LDA gives ScYO4 (Cm) an average volume per atom of 11 Å3/atom.
OFR2 predicts that MoSi2-type AlAu2 has an average volume per atom of 16 Å3/atom.
r²SCAN+D3(BJ)-ATM predicts that chalcopyrite copper gallium diselenide has an average volume per atom of 22 Å3/atom. As measured, it has a volume of 21.76 Å³/atom (293 K, diffraction).
vdW-DF3-opt2 gives W3Ti2V (P4/mmm) an average volume per atom of 15 Å3/atom.
PET-OMat-S (machine-learned potential) gives BiO2 (C2/c) an average volume per atom of 15 Å3/atom. Experiment gives it a volume of 13.98 Å³/atom (diffraction).
vdW-DF3-opt1 gives SnZrHfS6 (Cm) an average volume per atom of 22 Å3/atom.
PET-OMAD-S+D3(BJ) (machine-learned potential) predicts that Li2SiS3 (Cmc2_1) (at a pressure of 2 GPa) has an average volume per atom of 18 Å3/atom.
r²SCAN+rVV10 predicts that VFeO3 (R3c) has an average volume per atom of 10 Å3/atom.
r²SCAN predicts that Ag2HgBr2I2 (P1) (+0.75% biaxial strain in the (010) plane) has an average volume per atom of 35 Å3/atom.
HSE06 gives NbZrAs2 (P-6m2) an average volume per atom of 19 Å3/atom.
r²SCAN+SOC gives AuPdCuSn (I-4m2) an average volume per atom of 16 Å3/atom.
HSE06 gives D022 VPt3 (I4/mmm) (+1% biaxial strain in the (100) plane) an average volume per atom of 15 Å3/atom. When unstrained VPt3 (I4/mmm) is measured, the volume is 14.36 Å³/atom (diffraction).
HISS+SOC predicts that Ti2HfSc6Mg3 (Cmmm) has an average volume per atom of 23 Å3/atom.
mBEEF gives RhAgRb2H6 (P-3m1) (-3% (0001) biaxial strain) an average volume per atom of 16 Å3/atom.
PBEsol gives Pb2GeSn (R-3m) an average volume per atom of 35 Å3/atom.
SevenNet-0 (machine-learned potential) predicts that VPd2Zn (Cmmm) has an average volume per atom of 15 Å3/atom.